Simulation summary

Li2CdGeS4 [Pmn2_1, #31] was studied in PBE0, where its calculated band gap equals 4.23 eV. In experiments on it, the band gap is 3.15 eV. Within HSE06@PBE, w-BN [P63mc] is found to have a calculated smallest direct gap of 9.907 eV. Measurements on BN (hexagonal (h-BN), P63/mmc) find a smallest direct gap of 6.45 eV (film, doped, 300 K, photocurrent excitation spectroscopy). Within PBE, In5GaAs6 [Pm, #6] is found to have a shortest distance from Ga to its first shell of neighbours of 2.513 Å and a longest distance from Ga to its first shell of neighbours of 2.573 Å. Within PBE, HfV3 [P4/mmm, #123] is found to have a volume of 15.7 Å³ per atom. Within rev-vdW-DF2, CuFeSeTe [Pmm2, #25] is found to have a longest distance from Se to its first shell of neighbours of 2.424 Å. Within r2SCAN+rVV10, LiNbO3-type MnSnO3 (+2% biaxial strain in the (0001) plane) is found to have a net moment of 0.00 μB per atom. Within MACE-MPA-0+D3(BJ) (machine-learned potential), ordered AlAs0.5Sb0.5 [R3m, #160] is found to have a volume of 25.5 Å³ per atom. EuRu2GaAs [I4mm] was studied in PBE, where its volume equals 18.8 Å³ per atom.